Task: estimate the MACE-MPA-0+D3(BJ) (machine-learned potential) result for SnAl₂BaO₆ in R-3.
Answer: lowest zone-center optical phonon frequency (negative if imaginary) 65.04 1/cm

Task: estimate the DFT-PBEsol result for CsCu2P in I41/amd (at 1 GPa).
Answer: mean atomic volume 28.6 Å³ per atom

Task: estimate the DFT-r2SCAN result for Mo₅Ti₃ in Cmmm.
Answer: formation enthalpy -0.06 eV atom⁻¹

Q: What does OFR2 give for Ru₇MnTa₄Hf₄ in P-43m?
A: The formation enthalpy is -0.52 eV atom⁻¹.

Q: What does DFT-r2SCAN give for Ta₂ZrC₃ in Immm?
A: The formation enthalpy is -0.86 eV atom⁻¹.

Task: estimate the r2SCAN+rVV10 result for AlBNP in P3m1.
Answer: near-Fermi-level density of states (DOS, window half-width ≈ 0.4 eV) 0.135 states/eV per atom

Task: estimate the DFT-PBEsol result for BeCd₄S₅ in I-4m2 (remark: doubtful).
Answer: average ε∞ 6.219 and n_avg (long-wavelength limit, mean over directions) 2.494

Task: estimate the optB86b-vdW result for Ni₂TaHg in P4/mmm.
Answer: near-Fermi-level density of states (DOS, window half-width ≈ 0.2 eV) 0.468 states/eV per atom and mean carrier speed at the Fermi energy 4.000 10⁵ m/s

Q: What does DFT-PBEsol give for La5P4Sb in C2/m (-1% biaxial strain in the (001) plane)?
A: The mean atomic volume is 27.6 Å³ per atom.

Task: estimate the DFT-r2SCAN result for TiNb3C4 in Pmm2 (on the lattice of TiNb3B4).
Answer: average nearest-neighbor distance 2.078 Å and mean distance d_avg of the 2 nearest atoms from the C site 2.175 Å

Task: estimate the DFT-r2SCAN result for Ni₃PdGe₂ in P4mm.
Answer: calculated Eg 0.00 eV

Task: estimate the r2SCAN+rVV10 result for ZrTi₂Se₂Te₄ in P3m1.
Answer: a-axis lattice constant 3.723 Å, c 20.81 Å, theoretical density 5.686 g/cm^3, average nearest-neighbor distance 2.766 Å, minimum distance from Ti to its nearest neighbors 2.640 Å and distance from Ti to its farthest first-shell neighbor 2.786 Å

Q: What does DFT-r2SCAN give for WNbTi₂C₃ in Cm (remark: doubtful: the average over energy may be far from the value at the Fermi level itself, and can even change the other way)?
A: The near-Fermi-level density of states (DOS, window half-width ≈ 0.2 eV) is 0.379 states/eV per atom.

Q: What does DFT-r2SCAN give for CuAgO₂ in P2₁/c (+3.6% [100]/[010] shear strain)?
A: The E(ε) − E(0) is 2.096 meV/atom and the stress in shear is 1.596 GPa.

Task: estimate the DFT (LDA) result for Pb₄Ni₃Pt₂ in P3m1.
Answer: near-Fermi-level density of states (DOS, window half-width ≈ 0.2 eV) 0.546 states/eV per atom

Task: estimate the HSEsol result for Sr₂NaKCl₆ in R3 (uniaxially strained by +1.5% along [11-20]).
Answer: calculated Eg 6.49 eV

Task: estimate the DFT-HSE06 result for U2Ni3Al in P63/mmc (remark: doubtful: it includes the strain energy of another functional's geometry).
Answer: formation enthalpy -0.41 eV atom⁻¹

Q: What does r2SCAN+rVV10 give for Co2Ge in P-62m?
A: The magnetic moment is 0.80 Bohr magnetons per atom.

Task: estimate the HSE12s result for Cu₂IrNi₄ in C2/m.
Answer: near-Fermi-level density of states (DOS, window half-width ≈ 0.2 eV) 0.618 states/eV per atom

Q: What does AM05 give for Ag₇Cu₂ in P-31m (pressure: 6 GPa)?
A: The near-Fermi-level density of states (DOS, window half-width ≈ 0.2 eV) is 0.231 states/eV per atom.

Task: estimate the DFT-PBEsol result for SrGeF in R-3m (remark: without LO-TO splitting).
Answer: maximum zone-center phonon frequency (no LO-TO splitting) 273 1/cm

Task: estimate the DFT-HSE06 result for Ga2B4N5As in P3m1.
Answer: near-Fermi-level density of states (DOS, window half-width ≈ 0.4 eV) 0.083 states/eV per atom

Task: estimate the DFT-PBEsol result for TiGeO4 in Cmmm.
Answer: lowest zone-center optical phonon frequency (negative if imaginary) 110.8 1/cm

Task: estimate the DFT-HSE06 result for Cd2CrAl3O8 in R-3m (+1.12% shear strain between [11-20] and [0001]).
Answer: magnetic moment 0.21 Bohr magnetons per atom

Task: estimate the DFT-HSE06 result for TaLaO₄ in Pbca.
Answer: a-axis lattice constant 7.537 Å, lattice parameter b 7.892 Å, c 11.16 Å, theoretical density 7.682 g/cm^3, average nearest-neighbor distance 2.036 Å and minimum distance from Ta to its nearest neighbors 1.918 Å
In experiments on it, a = 7.464, b = 7.829, c = 11.218 Å (diffraction, on the paper's own axes).

Q: What does SCAN+rVV10 give for RuSrO₃ in P2₁/m?
A: The mh* (harmonic average over directions) is 0.937 m_0.

Task: estimate the rev-vdW-DF2 result for Cd₄Pt in Ccce.
Answer: near-Fermi-level density of states (DOS, window half-width ≈ 0.2 eV) 0.401 states/eV per atom

Task: estimate the DFT-r2SCAN result for WNbV₁₀ in C2/m (ordered Immm structure).
Answer: near-Fermi-level density of states (DOS, window half-width ≈ 0.4 eV) 1.453 states/eV per atom and ΔE vs. C2/m order -0.995 meV/atom

Task: estimate the SevenNet-l3i5 (machine-learned potential) result for In₄AgCo₂Ti₄ in P2/m (+2.4% isotropic strain within the (001) plane).
Answer: E(ε) − E(0) 7.591 meV/atom and average of the two in-plane principal stresses (tension taken as positive) 2.712 GPa

Task: estimate the DFT-r2SCAN result for CuKF₆ in R-3.
Answer: incompressibility 22 GPa

Task: estimate the MS0 result for AlCoNbLi in P4/nmm (remark: doubtful: it includes the strain energy of another functional's geometry).
Answer: ΔE vs. F-43m order 245.4 meV/atom

Q: What does DSH give for Bi₂Ag₂NaRb₃ in Pm?
A: The calculated Eg is 1.21 eV.